Simulation summary

Within PET-OMAD-S (machine-learned potential), theta-Al2O3 (+1.5% equibiaxial strain in (001)) is found to have a mean atomic volume of 9.6 Å³/atom. Measurements on unstrained Al2O3 (C2/m) find a volume of 9.37 Å³/atom (diffraction).

GeO8SiSn2 [Cmm2] (+1.5% equibiaxial strain in (010)) was studied in MACE-MPA-0 (machine-learned potential), where its strain-induced change in total energy equals 7.574 meV per atom and its average of the two in-plane principal stresses (tension taken as positive) equals 7.348 GPa.

Within DFT-LDA, MnNiGa2 [Fm-3m] is found to have a density of 9.110 g/cm3, an avg. NN distance rNN of 2.465 angstrom, a cell parameter a of 5.693 angstrom and an avg. NN distance at the Ni site (8 neighbors) of 2.465 angstrom. In the lab, it shows a = 5.84 Å (cubic austenite).

GaIn5P2Sb4 [Cm] (-1% equibiaxial strain in (001)) was studied in DFT (PBE), where its mean atomic volume equals 31.5 Å³/atom.

Within SevenNet-0 (machine-learned potential), BaCdFeH6 [F-43m] is found to have an E_f of -0.20 eV per atom.

NbAg3 [Pm-3m] (on the lattice of VAg3) was studied in DFT (PBE), where its avg. NN distance rNN equals 2.920 angstrom and its avg. NN distance at the Nb site (12 neighbors) equals 2.920 angstrom.

Within MACE-MPA-0 (machine-learned potential), AlLa3O6 [Cm] is found to have an E_f of -3.41 eV per atom.

Within DFT (PBEsol), Ge4PtSe2Te3 [Cm] is found to have a density of 7.530 g/cm3, an avg. NN distance rNN of 2.751 angstrom, a cell parameter a of 6.947 angstrom, a unit cell dimension b of 4.025 angstrom, a c lattice constant of 16.35 angstrom and a cell angle beta (conventional cell) of 98.16 °.

Within PBE0@PBE, La2P2TeZn [P-6m2] (+1.5% equibiaxial strain in (0001)) is found to have a calculated minimum direct band gap of 3.202 eV.

Within DFT-LDA, AlN3ScY [P3m1] is found to have an elastic constant C33 of 448.4 GPa, an elastic constant C44 of 133.2 GPa, a polycrystalline Poisson's ratio ν (Hill average) of 0.247, a longitudinal sound velocity vl (polycrystalline) of 8.735 km s⁻¹, a transverse sound velocity vt of the polycrystalline aggregate of 5.060 km s⁻¹ and a θD from the mean sound velocity of 751.8 K.

B2O3 [R-3c] (+1% equibiaxial strain in (0001)) was studied in r2SCAN+rVV10, where its electron effective mass m* equals 0.66 m_0.

Within vdW-DF-cx, SnGeO2 [Cmc21] is found to have a calculated minimum direct band gap of 1.805 eV.